First-principles data

Within r2SCAN meta-GGA, SrCaGaTaO6 (I-4) (+2.4% biaxial strain in the (001) plane) is found to have a theoretical Eg^dir of 4.654 eV.
Within AM05, monoclinic Sc₂Ti₂O₇ (C2/m, monoclinic) (ε_[100] = +1.5%, uniaxial) is found to have a theoretical Eg^dir of 3.918 eV.
Within r2SCAN meta-GGA, monoclinic ordered Sn₀.₅Si₀.₅O₂ (C2, monoclinic) is found to have a theoretical Eg^dir of 3.486 eV.
fluorite hafnium oxide was studied in HSE06@PBE, where its theoretical Eg^dir equals 5.540 eV. Measurements on HfO2 (monoclinic, P21/c) find a smallest direct gap of 5.61 eV (powder, 300 K, diffuse reflectance).